Computed values

O1 Si1 Ti3 in Cmcm by r2SCAN (remark: without LO-TO splitting) → highest optical phonon frequency at Γ 516 cm⁻¹
In2 Li2 S6 Si1 in Cc by r2SCAN (remark: without LO-TO splitting) → highest optical phonon frequency at Γ 566 cm⁻¹
Ni3 Pt1 Si4 in P2_1/m by r2SCAN (remark: without LO-TO splitting) → highest optical phonon frequency at Γ 432 cm⁻¹
marcasite-type FeSe2 by r2SCAN (remark: without LO-TO splitting) → highest optical phonon frequency at Γ 317 cm⁻¹
Ba2 Cu2 O10 Pt1 Sr1 Y2 in C2/m by r2SCAN (remark: without LO-TO splitting) → highest optical phonon frequency at Γ 642 cm⁻¹
Cu1 K5 O2 Po1 in P4/mmm by r2SCAN+rVV10 (remark: without LO-TO splitting) → highest optical phonon frequency at Γ 634 cm⁻¹
La2 Mg1 Ni1 O6 in R-3 by r2SCAN+U (remark: without LO-TO splitting) → highest optical phonon frequency at Γ 702 cm⁻¹
F7 Sb1 Sr1 in P-1 by r2SCAN (remark: without LO-TO splitting) → highest optical phonon frequency at Γ 693 cm⁻¹
YSi2 in C2/m by r2SCAN (remark: without LO-TO splitting) → highest optical phonon frequency at Γ 430 cm⁻¹
Ge2 Mg1 Se3 in Immm by r2SCAN (remark: has imaginary modes; without LO-TO splitting) → highest optical phonon frequency at Γ 216 cm⁻¹
Co7 Ni1 Si16 in Fm-3m by r2SCAN (remark: without LO-TO splitting) → highest optical phonon frequency at Γ 398 cm⁻¹
Hf1 Mn1 O6 Sn1 in P4_2nm by r2SCAN+U (remark: without LO-TO splitting) → highest optical phonon frequency at Γ 788 cm⁻¹
SrAu5 in P6/mmm by r2SCAN (remark: without LO-TO splitting) → highest optical phonon frequency at Γ 171 cm⁻¹
LiB13C2 in Imma by r2SCAN (remark: without LO-TO splitting) → highest optical phonon frequency at Γ 1675 cm⁻¹
ordered Ba0.75Sr2.25AlO4F in P422 by r2SCAN (remark: without LO-TO splitting) → highest optical phonon frequency at Γ 803 cm⁻¹
Au1 Ca1 O2 in C2/m by r2SCAN (remark: without LO-TO splitting) → highest optical phonon frequency at Γ 585 cm⁻¹
NaPF6·H2O in Pnna by r2SCAN (remark: has imaginary modes; without LO-TO splitting) → highest optical phonon frequency at Γ 3795 cm⁻¹
rhabdophane-type YPO4 by r2SCAN (remark: without LO-TO splitting) → highest optical phonon frequency at Γ 1129 cm⁻¹ [experiment: YPO4 (I41/amd): highest zone-centre phonon 1058 cm⁻¹ (Raman)]
As2 Cu1 Ir1 La2 O2 in P-4m2 by r2SCAN (remark: has imaginary modes; without LO-TO splitting) → highest optical phonon frequency at Γ 410 cm⁻¹
Sr2YFeO5 in Cmc21 by r2SCAN+U (remark: without LO-TO splitting) → highest optical phonon frequency at Γ 651 cm⁻¹
K3 Nb3 O13 Si2 in P-62c by r2SCAN (remark: has imaginary modes; without LO-TO splitting) → highest optical phonon frequency at Γ 1131 cm⁻¹
Ag1 K2 Sb1 in Cmcm by r2SCAN+rVV10 (remark: without LO-TO splitting) → highest optical phonon frequency at Γ 195 cm⁻¹
La2 Mn2 O7 in Fd-3m by r2SCAN+U (remark: without LO-TO splitting) → highest optical phonon frequency at Γ 595 cm⁻¹
Al1 Ca2 Mn1 Se5 in Cmc2_1 by r2SCAN (remark: without LO-TO splitting) → highest optical phonon frequency at Γ 426 cm⁻¹